Benchmark for EuPd2Sb2 (P4/nmm)

### Lattice constant c
| source | value | notes |
|---|---|---|
| PBE+U | 10.71 Å | calculated |
| measured | 10.568 Å | 295 K, X-ray diffraction |

### Band gap
| source | value | notes |
|---|---|---|
| DFT-r2SCAN | 0.00 eV | calculated |
| DFT-HSE06 | 0.00 eV | calculated |
| measured | 0 eV | metallic, no gap |

### Lattice constant a
| source | value | notes |
|---|---|---|
| PBE+U | 4.702 Å | calculated |
| measured | 4.629 Å | 295 K, X-ray diffraction |
| measured | 4.624 Å | - |
| measured | 4.653 Å | single crystal, 173 K, single-crystal X-ray diffraction |